{"compound": "ordered Si0.5Ge0.5", "space_group": "P6_3/mmc", "method": "GFN1-xTB (tight binding)", "V/N [A^3/atom]": 18.6}
{"compound": "α-AlAsO4", "method": "SevenNet-l3i5+D3(BJ) (machine-learned potential)", "E_f [eV/atom]": -1.99, "experiment": "formation enthalpy -1431.1 kJ/mol (298.15 K)"}
{"compound": "Li3NbS4", "space_group": "P-43m", "method": "PBE", "Poisson's ratio νH in the Hill approximation": 0.257, "vL (polycrystal) [km s⁻¹]": 3.419, "polycrystalline transverse sound velocity [km s⁻¹]": 1.955, "Debye temperature (elastic) [K]": 211.8}
{"compound": "Fe3PdB2", "space_group": "Fmm2", "method": "PBE", "net magnetization [μB/atom]": 1.11}
{"compound": "D022 NbPd3", "space_group": "I4/mmm", "method": "PBEsol", "V/N [A^3/atom]": 14.9, "experiment": "volume 15.01 Å³/atom (diffraction)"}
{"compound": "CuMnO2", "space_group": "P4/mmm", "system": "pressurized to 4.5 GPa", "method": "PBE", "net magnetization [μB/atom]": 0.00}
{"compound": "TlInTe5", "space_group": "I-4", "system": "I-4 ordering, 33% unlike pairs", "method": "MACE-MPA-0 (machine-learned potential)", "V/N [A^3/atom]": 36.2}
{"compound": "CuCoAl2", "space_group": "P4/mmm", "method": "PBE", "intraband plasma frequency ωp (E ∥ c) [eV]": 5.779, "direction-averaged ρλ [10⁻¹⁶ Ω m²]": 11.07, "resistivity–mean free path product in the basal plane [10⁻¹⁶ Ω m²]": 11.09, "ρ0λ along c [10⁻¹⁶ Ω m²]": 11.05, "Poisson's ratio νH in the Hill approximation": 0.290, "vL (polycrystal) [km s⁻¹]": 6.315}
{"compound": "orthorhombic GeS", "method": "rev-vdW-DF2", "E_f [eV/atom]": -0.39, "experiment": "formation enthalpy -0.358 eV/atom (orthorhombic)"}
{"compound": "Hg2ZnTe3", "space_group": "Imm2", "system": "uniaxial strain ∥ [010]: +3%", "method": "CHGNet 0.3.0 (machine-learned potential)", "remark": "doubtful: it relaxed to a cell whose proportions differ from the given one's by over 8%", "E_strained − E_unstrained [meV/atom]": 0.129, "uniaxial stress σ (positive in tension) [GPa]": 0.015}
{"compound": "Ba2In2O5", "space_group": "Ima2", "method": "PBEsol", "maximum distance from In to its first-shell neighbors [angstrom]": 2.302}
{"compound": "Rb2Sn2H5Br", "space_group": "P4/mmm", "system": "at 4 GPa", "method": "PBE", "V/N [A^3/atom]": 19.2}
{"compound": "GeBi4Te7", "space_group": "P-3m1", "system": "-2.25% uniaxial strain along [1-100]", "method": "HSE06@PBE", "computed energy band gap [eV]": 0.70, "experiment": "unstrained GeBi4Te7 (P-3m1): band gap 0.21 eV (electrical resistivity)"}
{"compound": "TiMoN", "space_group": "F222", "method": "PET-OMat-S (machine-learned potential)", "V/N [A^3/atom]": 12.4}
{"compound": "ordered NiGe0.25Si0.75", "space_group": "P2_1", "method": "PET-OMat-S (machine-learned potential)", "remark": "doubtful: it relaxed to a cell whose proportions differ from the given one's by over 8%", "V/N [A^3/atom]": 12.5}
{"compound": "ordered WS1.5Se0.5", "system": "nanosheet, +3% uniaxial strain along the shortest lattice vector", "method": "PET-OMat-S (machine-learned potential)", "E_strained − E_unstrained [meV/atom]": 9.573, "uniaxial stress (tension positive) [N/m]": 3.316}